First-principles data

At the optB88-vdW level, cubic barium zirconium oxide shows a calculated energy gap of 3.1 eV. As measured, it has a band gap of 5.3 eV (cubic perovskite). At the HSE06@PBE level, orthorhombic MgGeN2 (Pna21) (-3% biaxial strain in the (001) plane, other dimensions held) shows a calculated energy gap of 4.8 eV. Measurements on MgGeN2 (Pna21) find a band gap of 4.28 eV (film, optical transmittance). At the LDA level, tetragonal hafnium(IV) silicate (I41md, #109) (at a pressure of 10 GPa) shows a calculated energy gap of 3.2 eV. When HfSiO4 (amorphous) at ambient pressure is measured, the band gap is 6.0 eV. According to HSE06@PBE, bixbyite diindium trioxide has a calculated energy gap of 2.3 eV. As measured, it has a band gap of 2.8 eV (cubic). At the PBEsol0 level, ScGe2SbTe5 (P3m1) (-1% biaxial strain in the (0001) plane) shows a calculated energy gap of 1.3 eV. According to WC, orthorhombic CoNiAl2 (Cmmm, #65) has a calculated energy gap of 0.0 eV. According to vdW-DF-cx, Chevrel-phase Mo6TlSe8 has a calculated energy gap of 0.0 eV. Measurements on it find a band gap of 0 eV (Chevrel, PbMo6S8 type, a metal, no gap). At the r²SCAN+rVV10 level, HgNb2 (P63/mmc) shows a calculated energy gap of 0.0 eV. According to HSE06@PBE, rock salt NaCl (Fm-3m, #225) has a calculated energy gap of 6.5 eV. In experiments on NaCl (Fm-3m), the band gap is 8.8 eV (single crystal, approximate, from Wannier-Mott exciton series limit). At the rSCAN level, orthorhombic W4Mo3 (Fmm2, #42) (uniaxial [010] strain of +2%, laterally clamped) shows a calculated energy gap of 0.0 eV. According to PBEsol, orthorhombic InAl5P2As4 (Pmm2, #25) has a calculated energy gap of 1.1 eV. According to PBE, monoclinic Hf4CN3 (C2/m, #12) (+3% (001) biaxial strain, out-of-plane dimension fixed) has a calculated energy gap of 0.0 eV. At the WC level, hexagonal BiTaSe4 (P-6m2, #187) (+1.5% (0001) biaxial strain, out-of-plane dimension fixed) shows a calculated energy gap of 0.0 eV. At the LDA level, tetragonal indium orthoniobate (P-4m2, #115) (at a pressure of 6 GPa) shows a calculated energy gap of 2.0 eV. At the LDA level, monoclinic ScInSi2O7 (C2, #5) (+2% isotropic strain within the (001) plane) shows a calculated energy gap of 3.3 eV. According to rVV10, tetragonal YSc2InN4 (I-4m2, #119) has a calculated energy gap of 0.8 eV. According to mBJ, CuPt-ordered In0.5Ga0.5P has a calculated energy gap of 1.7 eV. In experiments on In0.5Ga0.5P (R3m), the band gap is 1.8 eV (CuPt-ordered, 298 K, spontaneously ordered sample, approximate value). At the HSE03 level, orthorhombic ZrGe3O8 (Cmmm, #65) shows a calculated energy gap of 3.8 eV. At the GW (G0W0@LDA) level, cubic barium metatitanate shows a calculated energy gap of 3.0 eV. In the lab, it shows a band gap of 3.41 eV (thermal gap from high-temperature equilibrium conductivity (above 600 C), conductivity minimum vs PO2). At the LDA level, hexagonal ordered InTe0.5Se0.5 (P-6m2, #187) (+1.5% isotropic strain within the (0001) plane) shows a calculated energy gap of 0.0 eV. At the r2SCAN level, a 2D slab of MoSSe (isotropic in-plane strain of -1.5%) shows a calculated energy gap of 1.7 eV. According to PBEsol, tetragonal ZrTiCN (P4/mmm, #123) has a calculated energy gap of 0.0 eV. At the r2SCAN level, orthorhombic WPt (Pmma, #51) (-3% isotropic strain within the (100) plane) shows a calculated energy gap of 0.0 eV. According to WC, Ca3PCl3 perovskite (at the lattice parameters of Ca3AsCl3) has a calculated energy gap of 1.7 eV.